DFT results

PET-OMat-S (machine-learned potential) run on Ca6AlSnO2 [Fm-3m] finished: V/N = 22.8 Å3/atom
rSCAN run on Ti2V2O7 [Fd-3m, No. 227] (remark: doubtful: it includes the strain energy of another functional's geometry) finished: formation energy = -2.85 eV atom⁻¹
HSE06+D3(BJ) run on ErSeBr [Pmmn] (remark: not the ground state) finished: hole effective mass (harmonic mean over directions) = 0.709 m0, maximum spin magnetic moment on a single atom = 2.995 μB
PBEsol run on Os4O5 [Cmcm, No. 63] finished: formation energy = -0.14 eV atom⁻¹
TM run on GaFeMnMo [F-43m, No. 216] finished: mean density of states in a window of roughly ±0.2 eV centred on EF = 0.249 states/eV per atom, mean magnitude of the group velocity on the Fermi surface = 2.700 10⁵ m/s
PBEsol+U run on CaSr3O4 [Pm-3m, No. 221] finished: bulk elastic modulus = 98 GPa
r2SCAN+rVV10 run on 1T-VTe2, +1% axial strain in the [0001] direction finished: magnetization M = 0.44 μB per atom
rigid-ion Morse (force field) run on anticotunnite Li2O finished: V/N = 7.8 Å3/atom [experiment: Li2O (Fm-3m): volume 8.19 Å³/atom (diffraction)]
r2SCAN run on GeSnS2Te2 [P-3m1, No. 164], in the HfSnS2Te2 lattice finished: mean density of states in a window of roughly ±0.2 eV centred on EF = 0.314 states/eV per atom
HSE06 run on ZnCa [Pm-3m, No. 221] (remark: doubtful: it includes the strain energy of another functional's geometry) finished: formation energy = -0.19 eV atom⁻¹
AM05 run on HgMgSr2As4 [I-4m2, No. 119] finished: mean density of states in a window of roughly ±0.2 eV centred on EF = 0.176 states/eV per atom
PBEsol run on GaNi5P [P4/mmm, No. 123], biaxial ε∥ = +2%, (100) plane finished: V/N = 11.4 Å3/atom
optB88-vdW run on MgY2Te4 [R-3m] finished: electron effective mass m* = 0.39 m0
PET-OMAD-S+D3(BJ) (machine-learned potential) run on C24H18N6 [P-1, No. 2], at a pressure of 0.5 GPa finished: wavenumber of the lowest-lying optical phonon at the Brillouin zone centre (negative if imaginary) = 37.58 cm⁻¹
LDA run on AlPtAgTi [I-4m2, No. 119], in the TiCoPtAl lattice finished: mean density of states in a window of roughly ±0.2 eV centred on EF = 0.394 states/eV per atom, mean magnitude of the group velocity on the Fermi surface = 2.380 10⁵ m/s
PET-OMat-S (machine-learned potential) run on NiSr2O2ClI [I4mm, No. 107] (remark: doubtful: it relaxed to a cell whose proportions differ from the given one's by over 8%) finished: V/N = 21.4 Å3/atom